Calculated properties

[MACE-MPA-0 (machine-learned potential)] ZrS2O6 (space group Pa-3): mean atomic volume = 17.3 A^3/atom
[PBEsol] tetragonal PtCd2Zn (space group P4/mmm): mean atomic volume = 17.1 A^3/atom
[SevenNet-l3i5 (machine-learned potential)] tetragonal Pb2NbZrO6 (space group P4/mmm): mean atomic volume = 14.4 A^3/atom
[PBE+U] trigonal Cs2In2Fe2O7 (space group P-31m): mean atomic volume = 15.4 A^3/atom
[MACE-MPA-0 (machine-learned potential)] BaSrPb2O6 (space group P4mm): mean atomic volume = 16.2 A^3/atom
[PET-OMAD-S (machine-learned potential)] In3B3Sb5As (space group P3m1): mean atomic volume = 22.7 A^3/atom
[PBE] Li2Ag4PtNi (space group R-3m): mean atomic volume = 15.6 A^3/atom
[PBE] WSeO6 (space group P4/mmm), at 3 GPa: mean atomic volume = 13.0 A^3/atom
[PBE] rhombohedral Ga5AlN6 (space group R3): mean atomic volume = 11.6 A^3/atom
[PBE] monoclinic WMo6C7 (space group Cm), (100)-plane biaxial strain: +1%: mean atomic volume = 10.6 A^3/atom
[PBE] B2 CaTl: mean atomic volume = 29.8 A^3/atom [experiment: volume = 28.47 Å³/atom (diffraction)]
[PBEsol] cubic HfSiO4 (space group F-43m): mean atomic volume = 23.1 A^3/atom [experiment: HfSiO4 (I41/amd): volume = 10.73 Å³/atom (diffraction)]